Computed values

Crystal & Symmetry & System & Theory & Remark & Volume [Å³ per atom] & measured \\
\hline
Ti3GaC & Pm-3m & - & r²SCAN & - & 14.3 & - \\
Be2Ge2P3Bi & C2 & - & r2SCAN+rVV10+SOC & - & 19.5 & - \\
Pb3Hg2SeTe4 & R-3m & - & GGA-PBEsol & - & 29.7 & - \\
AgGaS2 & P3m1 & - & GGA-PBEsol & - & 18.4 & AgGaS2 (I-42d): volume = 21.15 Å³/atom (diffraction) \\
LaSeF & P-6m2 & - & PET-MAD-S 1.6 (machine-learned potential) & - & 21.4 & - \\
Ba3CaFe2O9 & P-3m1 & - & HISS & - & 12.9 & - \\
CsHTe3 & P2_1 & - & r²SCAN & - & 40.9 & - \\
half-Heusler LuNiSb & F-43m & at 2 GPa & DFT-LDA & - & 18.6 & LuNiSb (F-43m) at ambient pressure: volume = 20.04 Å³/atom (diffraction) \\
Ti4Zn & I4/mmm & (100) biaxial strain, ε = +1.2% & r²SCAN & - & 16.8 & - \\
Rb2SBr4 & I4/mmm & - & HSE & - & 39.2 & - \\
MnIrCoPb & F-43m & at 12 GPa & SevenNet-0 (machine-learned potential) & - & 14.7 & - \\
Sc2ZrS4 & Cmmm & - & rVV10 & - & 20.1 & - \\
ScIn3Ga2N6 & P3m1 & - & HSE & - & 13.9 & - \\
FrRuF6 & R-3 & - & HISS & - & 20.1 & - \\
LaCu2BiO2Te2 & P4mm & - & DFT-LDA & - & 18.9 & - \\
TiMo4 & R-3m & - & PET-OMat-S (machine-learned potential) & - & 15.7 & - \\
ordered MgHf0.5Zr0.5Au2 & P4/mmm & - & r²SCAN & - & 18.6 & - \\
CsSrCO3F & P-6m2 & (11-20) biaxial strain, ε = +1.5% & r²SCAN & - & 17.9 & - \\
K2Ca2PAs & P4mm & - & GGA-PBEsol & - & 31.6 & - \\
YSc2Cu3O6 & C2/m & - & MACE-MPA-0 (machine-learned potential) & - & 14.0 & - \\
Al4N2AsSb & Pmm2 & - & PET-OMAD-S (machine-learned potential) & doubtful: it relaxed to a cell whose proportions differ from the given one's by over 8% & 16.6 & - \\
Mn3Ir & Pm-3m & - & LAK & - & 15.8 & - \\
L12 TaIr3 & Pm-3m & - & HSE & - & 14.6 & volume = 14.67 Å³/atom (diffraction) \\
ordered Al1.5Ga0.5CO & Fmm2 & -0.8% strain applied along the [010] axis & SCAN+rVV10 & - & 11.3 & - \\